Computed values

Al₂CuTi in P4/mmm by r²SCAN → λ × mean-squared phonon energy from r2SCAN (SOC correction included, if any) 148 meV², logarithmic average phonon frequency ω_log 23.2 meV
FeCu₃Na₄O₈ in C2/m by r2SCAN+U (remark: the magnetic order is undecided) → magnetic moment 0.31 Bohr magnetons per atom
K₂La₂O₇B₂ in P2₁/c by r²SCAN → mean atomic volume 14.2 Å³ per atom
Ga₄Sr₃O₉ in P1̄ by r²SCAN → density 4.70 g/cc, energy relative to competing phases -9 meV per atom, E_coh 5.19 eV per atom
ZnAg₂SiTeS₃ in Cm by HSE06 → theoretical minimum direct band gap 1.75 eV
SnPd₃Ba in Imma by r²SCAN → density 7.94 g/cc, energy relative to competing phases 35 meV per atom, E_coh 4.15 eV per atom, N(EF) 0.43 per eV per atom
Ga₂S₃ in R3̄m by HSE06+D3 → theoretical minimum direct band gap 1.41 eV, density 4.33 g/cc, energy relative to competing phases 124 meV per atom [observed: Ga2S3 (Cc): band gap = 3.2 eV, density = 3.65 g/cm³ (298 K)]
Fe₈Mn in R3̄, (112̄6) surface by r²SCAN → surface energy σ 2.41 J m⁻²
GaCuZr₄ in P4/mcc by r²SCAN → mean atomic volume 19.8 Å³ per atom
Sc2HfO5 in Cmc21 by Boltzmann equation in the hybrid HSE06 → coherence fraction κC/κL at 300 K (HSE06, BTE) 3.04 %, κL anisotropy (max/min) at 300 K from the HSE06 phonon BTE 1.39, LTC in the most thermally resistive direction at 300 K from the phonon Boltzmann equation at the HSE06 level 10.20 W m⁻¹ K⁻¹, HSE06 mean relative line width of the phonon modes at 300 K from the Peierls-Boltzmann equation 1.72 %, average lattice thermal conductivity at 300 K (HSE06) 12.7 W m⁻¹ K⁻¹
Ga₃Co₂Sr in P6/mmm, (202̄1) surface by r²SCAN → work function Φ 3.35 eV
Ti₄Bi₂O₁₁ in C2/m by HSE06 → theoretical Eg 3.53 eV [observed: Ti4Bi2O11 (monoclinic, C2/c): optical gap = 3.24 eV (powder, UV-Vis diffuse reflectance)]
Li₃Bi₅P₆O₂₄ in P1 by the Bethe-Salpeter equation for an X-ray absorption spectrum (on r2SCAN's bands) (remark: at one of P's 6 sites) → Bethe–Salpeter P 1s photoabsorption cross section at the lowest-energy peak 0.31 Mb
ordered MgTe₀.₇₅Se₀.₂₅ in P4̄3m, (100) surface by r2SCAN+rVV10 → surface energy σ 0.69 J m⁻²
Sn₂Cd₁₅Sr₂ in R3̄m, (101̄0) surface by r²SCAN → work function Φ 3.82 eV
ZrMnO₃ in R3c by r2SCAN+U, with HSE06's ε∞ → ε(0) 23.3
Bi2S3 in Pnma by DD-r2SCANH with spin-orbit coupling → Eg^dir − Eg (DD-r2SCANH) 0.06 eV
NaAlSi2N4 in I-4 by r²SCAN → shear modulus 106 GPa, Young's modulus of elasticity 271 GPa
Mg2ZrCu in I4/mmm, (100) surface by r²SCAN → surface energy σ 1.40 J m⁻²
K₃TbP₂O₈ in P2₁/m by HSE06 (remark: 4f levels left out) → theoretical Eg 6.99 eV
Al₁₆Ru₇Zr₆ in Fm3̄m by PBEsol, Reuss's bound at 300 K → Reuss lower bound on the bulk modulus at T = 300 K from GGA-PBEsol 149.2 GPa
CdI2-type SiS2 in P-3m1 by r2SCAN+rVV10 → mean atomic volume 18.3 Å³ per atom [observed: SiS2 (I-42d): volume = 21.34 Å³/atom (diffraction)]
Y₂BaO₄ in Pnma by PBE0 → formation enthalpy -3.43 eV per atom
Ru₂Bi₅O₁₂ in C2/m by r²SCAN → mean atomic volume 14.4 Å³ per atom